Simulation summary

Q: What does GW (G0W0@PBE) give for InS (space group C2/m) (in the unit cell of InSe)?
A: The calculated bandgap is 1.56 eV.
In the lab, unstrained InS (Pnnm) shows a band gap of 1.9 eV (single crystal, 300 K, optical measurements).

Q: What does DFT-PBEsol give for HfSnTiN$_3$ (space group P3m1)?
A: The calculated bandgap is 0.00 eV.

Task: estimate the DFT-PBE result for Re$_2$FeCu (space group Pmm2) (-1.2% uniaxial strain parallel to [001]).
Answer: calculated bandgap 0.00 eV

Q: What does TPSS give for GaAlO3 (space group R3m) (-2% biaxial strain in the (0001) plane)?
A: The calculated bandgap is 2.86 eV.
As measured, GaAlO3 (alloy, R-3c) has a band gap of 6.45 eV (film, XPS energy-loss onset).

Task: estimate the DFT (LDA) result for Na$_3$AlP$_2$ (space group C2/c).
Answer: calculated bandgap 1.31 eV

Q: What does rSCAN give for TaNbGe2Si2 (space group Cm)?
A: The calculated bandgap is 0.00 eV.

Task: estimate the DFT-PBEsol result for Ru$_3$Co (space group R-3m).
Answer: calculated bandgap 0.00 eV

Q: What does DFT-PBE give for Mg$_2$SSe (space group P-4m2) (ε$_{biax}$ = -2% in the (001) plane)?
A: The calculated bandgap is 2.51 eV.

Task: estimate the PW91 result for Al$_2$GaPAs$_2$ (space group Immm) (2 GPa).
Answer: calculated bandgap 0.00 eV

Task: estimate the HSE06@PBE result for Mg$_2$GeSiO$_6$ (space group R3) (R3 ordering, 12% unlike pairs).
Answer: calculated bandgap 4.02 eV

Task: estimate the r²SCAN+SOC result for Hf$_3$ScTi$_4$Si$_8$ (space group Pm).
Answer: calculated bandgap 0.00 eV

Q: What does hybrid DFT (HSE06) give for In$_4$Te$_2$SeS (space group P3m1)?
A: The calculated bandgap is 0.51 eV.

Q: What does DFT-PBEsol give for ZnSn2O5 (space group Cmcm)?
A: The calculated bandgap is 0.90 eV.

Task: estimate the PBE+D3(BJ) result for MoTe$_4$Br (space group P-1) (2 GPa).
Answer: calculated bandgap 0.47 eV

Task: estimate the DFT-PBE result for HfMoC (space group Pnma).
Answer: calculated bandgap 0.00 eV

Q: What does GW (G0W0@PBE) give for AlAs?
A: The calculated bandgap is 2.07 eV.
When it is measured, the band gap is 2.2 eV (298 K).

Q: What does revTPSS give for Cd$_2$Zn$_3$S$_5$ (space group R3m) (ε$_{biax}$ = +3.6% in the (0001) plane)?
A: The calculated bandgap is 1.60 eV.

Q: What does PW91 give for cubic SrSnO3 (space group Pm-3m)?
A: The calculated bandgap is 0.98 eV.
In the lab, SrSnO3 (orthorhombic perovskite, Pnma) shows a band gap of 4.27 eV (indirect).

Task: estimate the PBE0+D3(BJ)-ATM result for SnO$_2$ (space group I4$_1$/amd) (in the unit cell of TiO$_2$).
Answer: calculated bandgap 5.98 eV
In experiments on unstrained SnO2 (tetragonal, P42/mnm), the band gap is 3.54 eV (300 K).

Task: estimate the SCAN result for Pb3Si5 (space group P3m1).
Answer: calculated bandgap 0.00 eV

Q: What does DFT-PBE give for Ti2CdSi (space group P4/mmm)?
A: The calculated bandgap is 0.00 eV.

Q: What does r²SCAN+D3(BJ) give for SnSiO4 (space group P63)?
A: The calculated bandgap is 3.76 eV.

Task: estimate the DFT-PBEsol result for BaSrHf2O6 (space group P4/mmm, no. 123) ((001) biaxial strain, ε = +1.5%).
Answer: calculated bandgap 3.49 eV

Task: estimate the DFT-PBEsol result for ScInAlGaN$_4$ (space group Imma) (ε$_{biax}$ = -0.8% in the (010) plane) (remark: doubtful: the k-points may have missed a band edge, or a crossing of bands).
Answer: calculated bandgap 1.97 eV